First-principles data

Compound	Space group	Case	expt.	Method	Remark	Result
BaCoSiO6	P312	on the lattice of BaIrSiO6	-	LDA+U	-	largest local spin magnetic moment μ_spin 1.765 μ_B
rhombohedral C₂MgO₆Sr	R3̄, rhombohedral	-	-	mBEEF	-	CBM effective mass 1.47 m_e
orthorhombic ordered Ba₀.₅Sr₀.₅Ag₂GeSi	Amm2, orthorhombic	-	-	WC	-	theoretical bandgap energy 0.00 eV
AlN	-	(112̄0) biaxial strain, ε = -0.8%	unstrained AlN (P63mc): density 3.25 g/cm³ (ceramic); unstrained AlN (wurtzite, P63mc): a = 3.11, c = 4.98 Å (300 K)	r2SCAN	-	a 3.090 Å; unit-cell edge length c 4.935 Å; theoretical density 3.314 g/cm3; avg. NN distance rNN 1.878 Å; min. Al–1NN distance 1.878 Å; largest Al–ligand distance in the first coordination shell 1.890 Å
tetragonal NO₅V	P4/nmm, tetragonal	-	-	HSE06+D3	-	theoretical density 3.269 g/cm3; avg. NN distance rNN 1.411 Å; a 5.827 Å; average N-site bond length (4 nearest neighbors) 1.357 Å
r-BS	-	-	highest zone-centre phonon 1041 cm⁻¹ (rhombohedral layered r-BS, powder, Raman scattering)	r2SCAN+rVV10	without LO-TO splitting	highest optical phonon frequency at Γ 1047 cm^-1
cubic Kr	Pm3̄n, cubic	3 GPa	-	r2SCAN+D3(BJ)	-	mean atomic volume 34.9 A^3/atom
orthorhombic AsAuKRb	Ama2, orthorhombic	-	-	r2SCAN	-	total-energy difference E − E_P21/m 3.31 meV atom⁻¹
Hf5Zn	P4/mmm	-	-	HSE06	-	mean atomic volume 21.5 A^3/atom
tetragonal PdSi₂YZn	I4̄m2, tetragonal	-	-	r2SCAN	-	average DOS within approximately ±0.2 eV of the Fermi level 0.194 states/eV per atom; direction-averaged Drude plasma frequency 4.480 eV; bare in-plane plasma frequency ωp,ab 4.649 eV; Drude plasma energy ħω_p along the c axis 4.121 eV; directionally averaged resistivity–mean free path product 20.58 10⁻¹⁶ Ω m²; resistivity–mean free path product in the basal plane 20.24 10⁻¹⁶ Ω m²
monoclinic Ba₂H₇Mn	Cm, monoclinic	-	-	r2SCAN	-	mh* (harmonic average over directions) 6.125 m_e; Voigt–Reuss–Hill shear modulus 13.33 GPa; Hill-averaged Young's modulus 36.07 GPa; Hill-averaged Poisson ratio 0.353; polycrystalline longitudinal sound velocity 3.721 km s⁻¹
tetragonal GaHfIr₂	I4/mmm, tetragonal	(001) biaxial strain, ε = -0.8%	-	PBEsol	without LO-TO splitting	highest optical phonon frequency at Γ 203 cm^-1